Computed values

Al6As5Sb (space group Pm) by mBJ -> direction-averaged hole mass m$_h$ (harmonic mean) 0.330 mₑ, optical transition energy (median) 4.765 eV
rhombohedral Cd$_6$HgS$_7$ (space group No. 160) by GGA-PBEsol -> direction-averaged hole mass m$_h$ (harmonic mean) 0.282 mₑ
monoclinic Ge$_5$N$_8$Si (space group No. 6), +1.8% shear deformation between [001] and [010] by r²SCAN (remark: doubtful: two programs disagree under PBEsol) -> direction-averaged hole mass m$_h$ (harmonic mean) 6.592 mₑ
RbLaS2 (space group R-3m) by WC -> direction-averaged hole mass m$_h$ (harmonic mean) 0.772 mₑ
Y4Hf3Ge3O18 (space group Cm) by GGA-PBEsol (remark: doubtful) -> direction-averaged hole mass m$_h$ (harmonic mean) 1.511 mₑ
monoclinic CdPb$_3$S$_6$Sn$_2$ (space group No. 12) by MGGAC (remark: doubtful: the gap is so narrow that the bands may be inverted) -> direction-averaged hole mass m$_h$ (harmonic mean) 0.137 mₑ
rhombohedral Al$_7$As$_3$P$_2$Sb$_2$ (space group No. 160) by GGA-PBEsol (remark: doubtful: the gap is so narrow that the bands may be inverted) -> direction-averaged hole mass m$_h$ (harmonic mean) 0.291 mₑ
3R-MoSe2 (space group R3m), +2% uniaxial strain along [0001], other dimensions held by LDA (VWN) -> direction-averaged hole mass m$_h$ (harmonic mean) 1.101 mₑ [lab value: MoSe2 (P63/mmc): hole mass 0.6 m_e (monolayer, 80 K, micro-ARPES)]
rhombohedral As$_3$H$_4$MnNS$_6$ (space group No. 146), +2.25% biaxial strain parallel to (0001), zero out-of-plane strain by HSE (remark: doubtful) -> direction-averaged hole mass m$_h$ (harmonic mean) 3.104 mₑ
CdBe7S5Se3 (space group P3m1) by r²SCAN+rVV10 -> direction-averaged hole mass m$_h$ (harmonic mean) 0.695 mₑ, optical transition energy (median) 7.359 eV
Sr2In2O2S3 (space group C2/m) by EV93 (remark: doubtful) -> direction-averaged hole mass m$_h$ (harmonic mean) 1.238 mₑ
orthorhombic Al$_2$Ga$_3$P$_4$Sb (space group No. 44), biaxial ε$_∥$ = +1.5%, (001) plane by GGA-PBEsol (remark: doubtful) -> direction-averaged hole mass m$_h$ (harmonic mean) 0.240 mₑ
tetragonal CaO$_6$SrTi$_2$ (space group No. 121), constrained to the SrCaHf$_2$O$_6$ lattice by GGA-PBEsol (remark: doubtful) -> direction-averaged hole mass m$_h$ (harmonic mean) 1.777 mₑ
hexagonal KLiPRb (space group No. 186) by DFT-LDA (remark: doubtful: it relaxed to a cell whose proportions differ from the given one's by over 8%) -> direction-averaged hole mass m$_h$ (harmonic mean) 1.035 mₑ
cubic CuSbSr$_2$ (space group No. 225) by GGA-PBEsol (remark: doubtful: the gap is so narrow that the bands may be inverted) -> direction-averaged hole mass m$_h$ (harmonic mean) 0.126 mₑ
hexagonal AlMg$_4$O$_7$Sc (space group No. 194) by DFT-LDA -> direction-averaged hole mass m$_h$ (harmonic mean) 1.278 mₑ
triclinic C$_{16}$H$_{12}$O$_2$Se$_9$ (space group No. 2), constrained to the C$_{16}$H$_{12}$O$_2$S$_9$ lattice by vdW-DF3-opt2 (remark: doubtful: the cell isn't fully relaxed) -> direction-averaged hole mass m$_h$ (harmonic mean) 1.538 mₑ
tetragonal CdB$_2$O$_4$ (cadmium metaborate) (space group No. 87) by DFT-LDA -> direction-averaged hole mass m$_h$ (harmonic mean) 1.574 mₑ
tetragonal GaIn$_4$P$_5$ (space group No. 82) by OFR2 -> direction-averaged hole mass m$_h$ (harmonic mean) 0.154 mₑ
trigonal AlAsIn$_5$P$_5$ (space group No. 156), constrained to the Ga$_5$AlP$_5$As lattice by GGA-PBEsol -> direction-averaged hole mass m$_h$ (harmonic mean) 0.265 mₑ
triclinic C$_{26}$H$_{12}$F$_6$P$_2$S$_4$ (space group No. 2) by rev-vdW-DF2 -> direction-averaged hole mass m$_h$ (harmonic mean) 3.104 mₑ
Rb2TlPO4 (space group Imm2) by GGA-PBEsol (remark: doubtful) -> direction-averaged hole mass m$_h$ (harmonic mean) 1.587 mₑ
orthorhombic SrZrO$_3$ (strontium zirconate) (space group No. 63), +5.4% shear deformation between [100] and [001] by GGA-PBEsol (remark: doubtful) -> direction-averaged hole mass m$_h$ (harmonic mean) 1.916 mₑ
monoclinic C$_6$H$_4$ClNO (space group No. 4), +2% biaxial strain parallel to (100), zero out-of-plane strain by rVV10 (remark: doubtful) -> direction-averaged hole mass m$_h$ (harmonic mean) 2.419 mₑ
trigonal Cd$_2$HgMg$_3$Se$_6$ (space group No. 156), at a pressure of 8 GPa by BLYP -> direction-averaged hole mass m$_h$ (harmonic mean) 0.364 mₑ
cubic ClFH$_8$N$_2$ (space group No. 216) by GGA-PBEsol -> direction-averaged hole mass m$_h$ (harmonic mean) 1.661 mₑ
tetragonal LiNa$_2$Se$_4$V (space group No. 121) by DFT-LDA -> direction-averaged hole mass m$_h$ (harmonic mean) 0.663 mₑ
Zr2N2Te (space group Immm), +1% biaxial strain in the (001) plane by GGA-PBEsol (remark: doubtful: the gap is so narrow that the bands may be inverted) -> direction-averaged hole mass m$_h$ (harmonic mean) 0.686 mₑ
triclinic C$_6$H$_6$BIO$_2$ (space group No. 2), at a pressure of 1.5 GPa by r²SCAN -> direction-averaged hole mass m$_h$ (harmonic mean) 2.717 mₑ
triclinic C$_{16}$H$_{48}$Ge$_4$Ga$_2$P$_2$ (space group No. 2) by r²SCAN+rVV10 (remark: doubtful) -> direction-averaged hole mass m$_h$ (harmonic mean) 3.595 mₑ
tetragonal NaBiTi$_2$O$_6$ (sodium bismuth titanate) (space group No. 99) by GGA-PBEsol -> direction-averaged hole mass m$_h$ (harmonic mean) 0.525 mₑ
Ag2SiS2Se (space group Imm2) by r²SCAN -> direction-averaged hole mass m$_h$ (harmonic mean) 1.237 mₑ